Computed values

compound & space group & theory & V/N [Å³ per atom] & measured \\
\hline
C$_{11}$H$_{10}$O$_2$ & #4 & r²SCAN+rVV10 & 8.8 & volume = 9.47 Å³/atom (290 K, diffraction) \\
Pu1 Ru1 Sb1 & #189 & r²SCAN & 21.2 & - \\
Al3 Ca4 Mg1 & #57 & r²SCAN & 27.3 & - \\
Dy2 K3 O6 Tm1 & #12 & r²SCAN & 15.8 & - \\
Fe1 Hf2 Ru1 & #123 & r²SCAN & 16.2 & - \\
NaIn2TiBr6 & P-1 & r²SCAN+U+rVV10 & 30.2 & - \\
Au6 Cu5 Fe1 & #71 & r²SCAN & 14.7 & - \\
Au1 Ge4 Pt2 & #12 & r²SCAN & 18.5 & - \\
PuO2(IO3)2 & P21/c & r²SCAN+rVV10 & 15.6 & - \\
Al4 Au1 Sr1 & #63 & r²SCAN & 20.3 & - \\
Rb$_3$KCe$_2$Se$_6$ & C2/m & r²SCAN+rVV10 & 33.0 & - \\
K$_3$CmV$_2$O$_8$ & #11 & r²SCAN & 15.7 & - \\
Ni1 Pd2 Pt7 Sb2 & #65 & r²SCAN & 16.2 & - \\
Ba1 Eu1 Hg1 Te3 & #63 & r²SCAN+rVV10 & 35.0 & - \\
Hf1 N1 Ti1 & #12 & r²SCAN & 14.0 & - \\
CePdGeH & P4/nmm & r²SCAN & 16.7 & - \\
F6 Hf1 Hg3 Te2 & #164 & r²SCAN+rVV10 & 21.3 & - \\
Au4 La1 Sc2 Zn1 & #166 & r²SCAN & 21.1 & - \\
Ge1 P1 Ta4 & #124 & r²SCAN & 16.1 & - \\
Bi1 Co1 Y4 & #15 & r²SCAN & 28.0 & - \\
FeNi4Zn & C2/m & r²SCAN & 11.1 & - \\
K3Nd3US8 & R-3m & r²SCAN+rVV10 & 29.0 & - \\
Ca1 Cd2 Rb2 Te4 & #12 & r²SCAN+rVV10 & 35.6 & - \\
F4 Mn1 Pb1 & #15 & r²SCAN+U & 14.6 & - \\